DFT results

[DFT (r2SCAN)] DyNi2B2 in C2/c: density = 8.39 g/cm³, energy above competing phases = -27 meV/atom, states at Fermi level = 0.44 per eV per atom
[r²SCAN with the coupling to phonons] As1 S3 Sc4 in I4/mmm: Sommerfeld coefficient γ in r2SCAN, with any correction for spin-orbit coupling = 13.16 mJ/(mol K²)
[DFT (r2SCAN)] ZnIn2Te4 in I-4, (101) surface: surface energy = 0.35 J/m2
[hybrid DFT (HSE06)] Na1 Nb1 O2 in P63/mmc: calculated least direct gap = 2.41 eV
[DFT (r2SCAN)] Ag2 In1 in P42/mnm: density = 9.65 g/cm³, energy above competing phases = 33 meV/atom, cohesive energy = 2.74 eV/atom, states at Fermi level = 0.25 per eV per atom
[r²SCAN+rVV10] CoTiO3 in R-3: largest atomic moment = 2.52 μB, magnetisation = 0.00 T, lead of parallel spins over the best other order = -6 meV per magnetic atom [measured: ordered moment 3.08 μB (for Co, at 1.5 K, by neutron diffraction, on a powder)]
[r²SCAN+rVV10] Pd8 Se1 in I4/mmm: bulk modulus = 182 GPa
[r²SCAN+rVV10] Sb4 Sc5 Te1 in C2/m: shear modulus = 44 GPa, Young's modulus = 110 GPa